Q: What does DFT-PBEsol give for NaCl-type holmium phosphide (remark: not the ground state)?
A: The V/N is 21.3 Å3/atom.
Experimentally, HoP (Fm-3m) has a volume of 22.26 Å³/atom (diffraction).

Q: What does DFT-PBEsol give for cubic yttrium oxyfluoride (space group F-43m)?
A: The V/N is 12.6 Å3/atom.
Measurements on YOF (R-3m) find a volume of 13.10 Å³/atom (diffraction).

Q: What does DFT-PBEsol give for InVC2 (space group R3m) (+3% (11-20) biaxial strain)?
A: The V/N is 14.1 Å3/atom.

Q: What does PET-OMat-S (machine-learned potential) give for SnAl2ZrO6 (space group R32) (at a pressure of 4.5 GPa)?
A: The V/N is 10.4 Å3/atom.

Q: What does EAM (force field) give for Mo2PtAg (space group Pmm2) (-1% [001] uniaxial strain)?
A: The V/N is 16.6 Å3/atom.

Task: estimate the PET-OMat-S (machine-learned potential) result for MnNi (space group R-3m).
Answer: V/N 10.7 Å3/atom
Experiment gives MnNi (P4/mmm) a volume of 11.89 Å³/atom (diffraction).

Q: What does DFT-PBEsol give for cadmium sulphide (space group P6_3mc) (+1.5% (10-10) biaxial strain)?
A: The V/N is 25.1 Å3/atom.
Experimentally, unstrained CdS (F-43m) has a volume of 24.81 Å³/atom (diffraction).

Task: estimate the DFT-PBE result for KSrI3 (space group P4/mbm).
Answer: V/N 49.8 Å3/atom